{"formula": "MgIn2Bi", "sg": "P4/mmm", "case": "(103) surface", "xc": "r2SCAN+rVV10", "surface energy [J/m²]": 0.4}
{"formula": "tetragonal Bi2Ba5O2", "sg": "P4/mmm", "xc": "DFT-r2SCAN", "E_f [eV/atom]": -1.9}
{"formula": "orthorhombic Gd2EuTe4", "sg": "Pnma", "xc": "DFT-r2SCAN", "E_f [eV/atom]": -1.7}
{"formula": "Pb2PtO6", "sg": "Pnnm", "xc": "Boltzmann equation in the hybrid HSE06", "κ_C/(κ_P + κ_C) at 300 K (phonon BTE, HSE06) [%]": 1.50, "max/min LTC anisotropy at 300 K (DFT-HSE06 + BTE)": 2.43, "lattice contribution to the thermal conductivity at 300 K, minimized over direction (Boltzmann equation, HSE06 hybrid functional) [W/mK]": 8.80, "average phonon linewidth-to-frequency ratio at 300 K from the Boltzmann transport equation with HSE06 [%]": 1.13, "average lattice thermal conductivity at 300 K (HSE06) [W/mK]": 14.6}
{"formula": "antiperovskite InCo3N", "xc": "DFT-r2SCAN", "ρ_calc [g/cm3]": 9.10, "formation energy with respect to competing phases [meV/atom]": 41, "cohesive energy of the solid [eV/atom]": 4.27, "DOS at the Fermi level [per eV per atom]": 0.31}
{"formula": "YB2C2", "sg": "P4/mbm", "xc": "isotropic Eliashberg theory in r2SCAN", "superconducting critical temperature T_c from the isotropic Eliashberg equations [K]": 2.7, "observed": "superconducting temperature = 1 K (by heat capacity, on a textured polycrystal)"}
{"formula": "trigonal magnesium orthosilicate", "sg": "P-3m1", "xc": "DFT-HSE06", "calculated minimum direct energy gap [eV]": 6.67, "observed": "Mg2SiO4 (forsterite, Pnma): band gap = 8.8 eV"}
{"formula": "monoclinic indium germanate", "xc": "r2SCAN+rVV10", "B_0 [GPa]": 151}